DFT results

r²SCAN predicts that Hg2Mn4Se5Te (space group P3m1) has a magnetic moment per atom of 1.67 μ_B/atom.
MACE-MPA-0 (machine-learned potential) gives lithium gallate (space group P3m1) an E_f of -1.99 eV/atom.
PBEsol gives CaFe2O4 (space group Cmcm) (+2% uniaxial strain along [001], other dimensions held) a magnetic moment per atom of 1.11 μ_B/atom.
PBE predicts that Mg2GeSnN4 (space group Pc) (ε_biax = +2% in the (001) plane) has an atomic volume of 13.5 Å^3/atom.
PBE gives Sr2HfTiO6 (space group P4/mmm) an atomic volume of 13.3 Å^3/atom.
PBEsol gives Mg3ZnO4 (space group Pmmm) (-3% strain along the [100] axis, no transverse cell relaxation) a mean nearest-neighbour distance of 2.076 angstrom, a shortest Zn–X distance (X in the first shell) of 2.108 angstrom and a first-shell Zn bond distance (max.) of 2.112 angstrom.
PBE predicts that HfNbGe4 (space group F222) (ε_biax = +1.5% in the (001) plane) has a first-shell Ge bond distance (max.) of 3.441 angstrom and a strain perpendicular to the (001) plane of -0.736 %.
PBE predicts that Ga4AlAs5 (space group Cm) (uniaxial strain ∥ [010]: +2%) has a hole effective mass m_h* harmonically averaged over directions of 0.062 m₀, an energy relative to the unstrained structure of 3.017 meV/atom and an axial stress under uniaxial loading (tensile positive) of 1.988 GPa.
PBE gives SnGePb14 (space group P-42m) an atomic volume of 42.1 Å^3/atom.
PBE predicts that TiWO5 (space group Amm2) (ε_biax = -1.5% in the (100) plane) has a unit cell dimension a of 3.794 angstrom, a unit-cell parameter b of 3.768 angstrom, a lattice parameter c of 12.65 angstrom, a ρ_calc of 5.724 g/cm3, a mean nearest-neighbour distance of 1.884 angstrom and a shortest W–X distance (X in the first shell) of 1.809 angstrom.
r²SCAN predicts that Sr2TiPbO6 (space group Fm-3m) has an E_f of -2.66 eV/atom.
PBEsol predicts that GaAl2As2P (space group P3m1) has a bulk modulus B_0 of 76 GPa.
GLLB-SC gives MgZn3S2Se2 (space group P3m1) (external pressure of 4 GPa) a hole effective mass m_h* harmonically averaged over directions of 0.406 m₀.
CHGNet 0.3.0 (machine-learned potential) predicts that KRbCo2O3 (space group R-3m) (remark: not the ground state) has a c44 of 1.94 GPa and an isotropic Poisson ratio (VRH) of 0.334.
PBEsol gives CoNi2Si6 (space group Immm) (uniaxial strain ∥ [100]: -3%) an atomic volume of 12.6 Å^3/atom.
PW91 predicts that Si3CGe2 (space group P3m1) (ε_biax = -3% in the (0001) plane) has a N(E) within ~0.2 eV of E_F of 0.203 states/eV per atom.
PBEsol gives Ge2SbPO (space group Cm) (-2.25% biaxial strain parallel to (100), zero out-of-plane strain) a mean nearest-neighbour distance of 2.087 angstrom, a shortest P–X distance (X in the first shell) of 2.347 angstrom and a first-shell P bond distance (max.) of 2.368 angstrom.
PBEsol predicts that KLaHf2O6 (space group Fm-3m) has a calculated electronic band gap of 2.81 eV.
HSEsol predicts that Pb3HfTi2O9 (space group P-3m1) (-3% biaxial strain in the (10-10) plane) has a calculated direct gap E_g,dir of 3.245 eV.
LDA predicts that InScN2 (space group P3m1) has a calculated electronic band gap of 0.82 eV.
r²SCAN gives sodium orthoantimonate (space group P-43n) a unit cell dimension a of 6.194 angstrom, a ρ_calc of 3.560 g/cm3, a mean nearest-neighbour distance of 2.056 angstrom, a shortest Sb–X distance (X in the first shell) of 1.892 angstrom and a first-shell Sb bond distance (max.) of 1.892 angstrom.
PBE+U gives Ba2ZrTiO6 (space group P4/mmm) (ε_biax = +1% in the (100) plane) an energy relative to the unstrained structure of 2.775 meV/atom and an avg. in-plane stress (+ = tension) of 2.998 GPa.
PBEsol predicts that Pb2HfSnO6 (space group P4/m) (ε_biax = -0.75% in the (001) plane) has a unit cell dimension a of 5.674 angstrom, a lattice parameter c of 4.184 angstrom, a ρ_calc of 9.957 g/cm3, a mean nearest-neighbour distance of 2.168 angstrom, a shortest O–X distance (X in the first shell) of 2.035 angstrom and a first-shell O bond distance (max.) of 2.092 angstrom.
LDA gives Ga6Se7 (space group P21/m) an atomic volume of 20.7 Å^3/atom.
r²SCAN predicts that PdCu3InBi (space group P-6m2) has a ρ_calc of 10.06 g/cm3, a mean nearest-neighbour distance of 2.602 angstrom, a unit cell dimension a of 4.581 angstrom, a lattice parameter c of 5.639 angstrom and an average distance from the Pd site to its 11 nearest neighbors of 2.832 angstrom.
PET-OMAD-S (machine-learned potential) predicts that Ti4HfCN4 (space group R3m) has a c44 of 194.3 GPa, an isotropic Poisson ratio (VRH) of 0.231, a longitudinal wave speed c_L in a polycrystal of 7.991 km/s, an aggregate shear-wave velocity V_S of 4.725 km/s and a Debye temperature from elastic constants of 727.0 K.
PBE predicts that WCr3N4 (space group P-6m2) (ε_biax = -0.8% in the (11-20) plane) (remark: doubtful) has a unit cell dimension a of 2.758 angstrom, a lattice parameter c of 10.47 angstrom, a ρ_calc of 9.471 g/cm3, a mean nearest-neighbour distance of 2.047 angstrom, a shortest W–X distance (X in the first shell) of 2.107 angstrom and a first-shell W bond distance (max.) of 2.115 angstrom.
TASK gives In2GaP3 (space group I-4m2) (ε_biax = -1% in the (110) plane) an electron band mass of 0.17 m₀.
LDA predicts that SrPbRu2O6 (space group I-42m) has a N(E) within ~0.2 eV of E_F of 0.744 states/eV per atom, a spin polarisation in the vicinity of the Fermi level of -18.69 % and a highest spin magnetic moment among all atomic sites of 0.657 Bohr magnetons.
LDA gives rutile SnO2 (space group P42/mnm) (-1% uniaxial strain along [001]) an atomic volume of 12.2 Å^3/atom. As measured, unstrained SnO2 (P42/mnm) has a volume of 11.92 Å³/atom (diffraction).
SevenNet-l3i5 (machine-learned potential) predicts that CsInTi2O6 (space group P4/mmm) (remark: without LO-TO splitting) has a highest phonon wavenumber at q = 0 (without LO–TO splitting) of 775 cm⁻¹.
PBE gives CaSrTi2O6 (space group Pmm2) (uniaxial strain ∥ [100]: +0.75%) an energy relative to the unstrained structure of 0.416 meV/atom and an axial stress under uniaxial loading (tensile positive) of 1.470 GPa.